Crystal; Space group; Case; Theory; Remark; Result; measured
alpha-Sr; -; -; DFT (LDA); -; "VRH shear modulus G 6.89 GPa; aggregate Young's modulus Y (VRH) 17.83 GPa; C11 17.31 GPa; C12 13.00 GPa; C44 14.21 GPa; ν_VRH 0.294"; shear modulus = 6.08 GPa (fcc, 298 K, annealed), Young's modulus = 15.7 GPa, C11 = 14.7 GPa (single crystal, 298 K), C12 = 12.04 GPa (from measured phonon spectra), C44 = 9.9 GPa (from measured phonon spectra), Poisson's ratio = 0.28 (fcc, polycrystal, derived from measured elastic moduli)
ScAl2N3; P3m1; -; PBE+D2; -; computed electronic band gap 2.96 eV; -
NaIn; Fd-3m; +2.4% biaxial strain in the (001) plane, other dimensions held; MACE-MPA-0 (machine-learned potential); -; lowest ω_opt(Γ) (< 0 if imaginary) 82.38 1/cm; -
CaMg2As2; P-3m1; at 1 GPa; PET-OMat-S (machine-learned potential); -; "Tr(κL)/3 at 300 K 5.963 W m⁻¹ K⁻¹; 300 K lattice thermal conductivity (LTC) transverse to the c axis 6.242 W m⁻¹ K⁻¹; lattice thermal conductivity parallel to c (300 K) 5.406 W m⁻¹ K⁻¹; isotopically pure lattice thermal conductivity κ_pure at 300 K, averaged over x, y and z 6.032 W m⁻¹ K⁻¹"; -
Zr2HfC3; P-3m1; on the lattice of Zr2TiC3; DFT-r2SCAN; doubtful; basal-plane Drude plasma energy ħω_p 3.342 eV; -
ordered KI0.75Cl0.25; Pm-3m; -; PET-OMAD-S (machine-learned potential); -; "VRH shear modulus G 6.42 GPa; aggregate Young's modulus Y (VRH) 16.67 GPa; highest zone-center phonon frequency of the computed cell 122.4 1/cm; ν_VRH 0.298; polycrystalline longitudinal sound velocity 2.750 km/s; transverse wave speed cT in a polycrystalline solid 1.476 km/s"; -
Mg3PbSe4; P-43m; -; PET-OMat-S+D3(BJ) (machine-learned potential); -; "polycrystalline longitudinal sound velocity 3.257 km/s; transverse wave speed cT in a polycrystalline solid 0.769 km/s; ΘD (elastic) 85.15 K"; -
ordered Cs0.25Na0.75F; Pm-3m; -; DFT-PBE; -; cell volume per atom 18.9 Å3/atom; -
HfTiC2; P4/mmm; -; DFT (LDA); -; enthalpy of formation -0.90 eV per atom; -
YGa2; P6/mmm; -; DFT-PBEsol; -; "basal-plane ρλ 13.27 10⁻¹⁶ Ω m²; ρ0 × λ (∥ c) 17.39 10⁻¹⁶ Ω m²"; -
PbPtSeTe; R3m; -; DFT-PBEsol; -; enthalpy of formation -0.25 eV per atom; -
2H-AlN; -; at 10 GPa; GW (G0W0@PBE); -; computed electronic band gap 6.09 eV; AlN (adamantine, P63mc) at ambient pressure: band gap = 6.2 eV (300 K)
vacancy-ordered double perovskite Cs2PtCl6; -; -; PET-MAD-S 1.6 (machine-learned potential); -; cell volume per atom 30.7 Å3/atom; volume = 29.35 Å³/atom (diffraction)
B20 PtAl; P213; at 3 GPa; DFT-PBE; -; cell volume per atom 14.6 Å3/atom; -
NiRuAl2; P4/mmm; -; DFT-r2SCAN; -; B0 194 GPa; -
Mo2IrCu; Pmm2; -; r²SCAN+D3(BJ)-ATM; -; cell volume per atom 14.1 Å3/atom; -
fluorite CaF2; -; at 5 GPa; PBE0@PBE; -; computed electronic band gap 10.61 eV; CaF2 (Fm-3m) at ambient pressure: band gap = 12.5 eV
IrO2; P42/mnm; -; WC; -; density of states within about 0.2 eV of the Fermi energy 0.477 states/eV per atom; -
gamma TiAl; -; at 6 GPa; vdW-DF-cx; -; cell volume per atom 15.2 Å3/atom; -
antifluorite Li2Se; -; at 3 GPa; r²SCAN+D4; -; cell volume per atom 16.4 Å3/atom; Li2Se (Fm-3m) at ambient pressure: volume = 18.05 Å³/atom (diffraction)
beta-LiAl; Fd-3m; -; DFT-r2SCAN; -; bulk resistivity at room temperature 39.3 micro-ohm cm; resistivity = 21 μΩ cm (295 K)
antifluorite Rb2S; Fm-3m; at 8 GPa; DFT-PBEsol; -; static k value 5.1; -
hexagonal ReB2; -; at 16 GPa; revPBE; -; density of states within about 0.2 eV of the Fermi energy 0.205 states/eV per atom; -
K2PdC2; P-3m1; -; PET-OMAD-S (machine-learned potential); -; "VRH shear modulus G 15.62 GPa; aggregate Young's modulus Y (VRH) 41.00 GPa; C11 36.94 GPa; C12 17.61 GPa; C13 10.61 GPa; C33 267.0 GPa"; -
rocksalt TaC; -; -0.8% biaxial strain in the (001) plane; MACE-MPA-0 (machine-learned potential); -; cell volume per atom 11.0 Å3/atom; unstrained TaC (Fm-3m): volume = 11.04 Å³/atom (diffraction)
LaNi; Cmcm; -; PBEsol+SOC; -; "density of states within about 0.2 eV of the Fermi energy 0.828 states/eV per atom; mean magnitude of the group velocity on the Fermi surface 3.900 10⁵ m/s"; -
zincblende BAs; -; +2.4% biaxial strain in the (001) plane; DFT-PBEsol; -; B0 122 GPa; unstrained BAs (zinc blende, F-43m): bulk modulus = 148 GPa
AlB2N2P; P3m1; +0.75% biaxial strain in the (0001) plane; DFT-r2SCAN; -; "unit cell dimension a 3.010 Å; lattice parameter c 7.406 Å; density 3.075 g/cm³; mean NN distance 1.656 Å; shortest N–X distance (X in the first shell) 1.521 Å; distance from nitrogen to the furthest atom in its first coordination sphere 1.572 Å"; -
NbMoRuC; P-6m2; -; PET-MAD-S 1.6 (machine-learned potential); -; lowest ω_opt(Γ) (< 0 if imaginary) 52.84 1/cm; -
AlBN2; P3m1; -0.75% uniaxial strain along [1-100]; PBE+D4; -; cell volume per atom 8.2 Å3/atom; -
sphalerite ZnSe; -; at 1 GPa; r²SCAN+D3(BJ); -; cell volume per atom 22.1 Å3/atom; ZnSe (F-43m) at ambient pressure: volume = 22.55 Å³/atom (diffraction)
c-BN; -; -1% biaxial strain in the (111) plane; HSE06@PBE; -; computed Eg (direct) 10.44 eV; BN (hexagonal (layered), P63/mmc): smallest direct gap = 6.42 eV (film, 300 K, photocurrent excitation spectroscopy)